DFT results

Calculations on InGaP2 [P3m1] (-1.5% biaxial strain in the (0001) plane) with r2SCAN yield a volume per atom of 22.4 Å³/atom.

With PET-MAD-S 1.6 (machine-learned potential), we obtain for trigonal ordered Na1.5Rb0.5KBi [P3m1] a volume per atom of 39.6 Å³/atom.

With SevenNet-l3i5 (machine-learned potential), we obtain for Ru5Pt4 [I4/mmm] a volume per atom of 14.6 Å³/atom.

Calculations on monoclinic Rb2Ga2As2O [C2/m] with r2SCAN yield a volume per atom of 24.5 Å³/atom.

Calculations on rhombohedral CrAs2Se6 [R3] (+1.6% equibiaxial strain in (0001)) with rev-vdW-DF2 yield a volume per atom of 26.5 Å³/atom.

With r2SCAN, we obtain for monoclinic ScTaMo4 [C2/m] a volume per atom of 16.8 Å³/atom.

With PBEsol, we obtain for Cs2AuAs [Cmcm] a volume per atom of 35.3 Å³/atom.

Calculations on triclinic C14H4S12 [P-1] (pressurized to 6 GPa) with r²SCAN+D3(BJ) yield a volume per atom of 12.2 Å³/atom. When C14H4S12 (P-1) at ambient pressure is measured, the volume is 15.67 Å³/atom (292 K, diffraction).

Calculations on tetragonal CsRb2ReO4 [I-42m] with PBEsol yield a volume per atom of 21.4 Å³/atom.

Calculations on rhombohedral Ta7Li6 [R-3m] with N12 yield a volume per atom of 15.7 Å³/atom.

Calculations on cubic Ca6VSO7 [F-43m] with PBEsol yield a volume per atom of 14.9 Å³/atom.

With r2SCAN, we obtain for orthorhombic Cu2Au6In [Immm] a volume per atom of 16.7 Å³/atom.

Calculations on tetragonal Pb3CdSSe3 [P4mm] (+0.5% equibiaxial strain in (001)) with vdW-DF2 yield a volume per atom of 30.8 Å³/atom.

Calculations on monoclinic CoPd3GeSi3 [Pm] with PET-OMat-S (machine-learned potential) yield a volume per atom of 14.6 Å³/atom.

Calculations on monoclinic PbCuAsS4 [C2] with r2SCAN yield a volume per atom of 23.9 Å³/atom.

With HSE06, we obtain for rhombohedral Pb5Mg2Se2Te5 [R3m] (+0.5% equibiaxial strain in (0001)) a volume per atom of 30.6 Å³/atom.

With HSE06+D3(BJ), we obtain for monoclinic C10H10Cl4N2Pt [C2/m] (pressurized to 2 GPa) a volume per atom of 10.5 Å³/atom. Measurements on C10H10Cl4N2Pt (C2/m) at ambient pressure find a volume of 11.74 Å³/atom (173 K, diffraction).

Calculations on tetragonal Zr4WN4 [I4/m] with PBEsol yield a volume per atom of 12.4 Å³/atom.

With PBEsol, we obtain for rhombohedral Co2Cu5Al [R-3m] (under uniaxial strain of -1.5% in the [0001] direction) a volume per atom of 11.4 Å³/atom.

Calculations on tetragonal Nb4Mo [I4/m] with r2SCAN yield a volume per atom of 17.5 Å³/atom.

Calculations on rhombohedral LaOH [R-3m] with GAM yield a volume per atom of 16.2 Å³/atom.

With PET-OMat-S (machine-learned potential), we obtain for cubic NbPt2 [Fd-3m] a volume per atom of 16.8 Å³/atom. When NbPt2 (Immm) is measured, the volume is 15.60 Å³/atom (diffraction).

With HISS, we obtain for monoclinic Ba3Al2In4 [C2/m] (pressurized to 3 GPa) a volume per atom of 29.9 Å³/atom.

Calculations on C26H10N4 [P-1] (at 6 GPa) with PET-OMat-S+D3(BJ) (machine-learned potential) yield a volume per atom of 8.5 Å³/atom. Measurements on C26H10N4 (P-1) at ambient pressure find a volume of 12.45 Å³/atom (100 K, diffraction).

Calculations on rhombohedral Pb3CdSnTe5 [R3m] (+0.8% equibiaxial strain in (0001)) with PET-OMAD-S (machine-learned potential) yield a volume per atom of 31.7 Å³/atom.

With r²SCAN+D3(BJ), we obtain for triclinic C8H7BrO2Ru [P-1] (pressurized to 4 GPa) a volume per atom of 9.7 Å³/atom. As measured, C8H7BrO2Ru (P-1) at ambient pressure has a volume of 12.71 Å³/atom (298 K, diffraction).

With r2SCAN, we obtain for orthorhombic Ga2BPAs2 [Imm2] (+3% equibiaxial strain in (001)) a volume per atom of 19.3 Å³/atom.

With HSE06, we obtain for hexagonal Zr2FeIn3 [P63/mmc] (remark: not the ground state; doubtful) a volume per atom of 20.6 Å³/atom.

Calculations on tetragonal NbVSe5 [P4/nmm] with PET-MAD-S 1.6 (machine-learned potential) yield a volume per atom of 28.9 Å³/atom.

With r2SCAN, we obtain for rhombohedral Pb2CdSn2S5 [R-3m] a volume per atom of 24.5 Å³/atom.

Calculations on trigonal IrGe4 [P3121] with PBEsol yield a volume per atom of 17.3 Å³/atom.

Calculations on trigonal Ru7Rh2Ni [P3m1] (-4.5% equibiaxial strain in (0001)) with MACE-MPA-0 (machine-learned potential) yield a volume per atom of 12.8 Å³/atom.